Computed values

titanium monosulfide (TiS) (P-6m2, no. 187) / DFT (PBEsol) / V/N 14.3 Å3/atom; vs lab value: TiS (R-3m): volume 14.86 Å³/atom (diffraction)
Ca3S2BrCl (Cm, no. 8) / PET-OMat-S (machine-learned potential) / V/N 28.0 Å3/atom
ordered Mg0.2Hg0.4Zn0.4S (Imm2, no. 44) / PET-OMAD-S (machine-learned potential) / V/N 22.2 Å3/atom
Ba2V2Se2OF2 (I4/mmm, no. 139), +1.5% uniaxial strain along [100] / DFT (r2SCAN) (remark: not the ground state) / V/N 19.5 Å3/atom
Cr2MoCo (Fm-3m, no. 225) / DFT (PBEsol) (remark: doubtful) / V/N 12.1 Å3/atom
RbK3AuICl2 (Pm) / DFT (r2SCAN) / V/N 37.2 Å3/atom
Ba2V3O9 (P21), -1% biaxial strain in the (001) plane / r2SCAN+rVV10 / V/N 14.3 Å3/atom; vs lab value: unstrained Ba2V3O9 (P21): volume 14.70 Å³/atom (diffraction)
PbGe2 (P-3m1) / PET-MAD-S 1.6 (machine-learned potential) / V/N 29.1 Å3/atom
ZnIn2SnO6 (R3) / PBEsol+D3 / V/N 12.1 Å3/atom
AgHg2InSe2S2 (Cm, no. 8) / MS0 / V/N 26.9 Å3/atom
corundum-type vanadium sesquioxide (R-3c, no. 167) / HSEsol / V/N 9.9 Å3/atom; vs lab value: volume 9.86 Å³/atom (diffraction)
NiSi2P3 (Imm2, no. 44), +1% uniaxial strain along [100] / DFT (PBEsol) / V/N 17.1 Å3/atom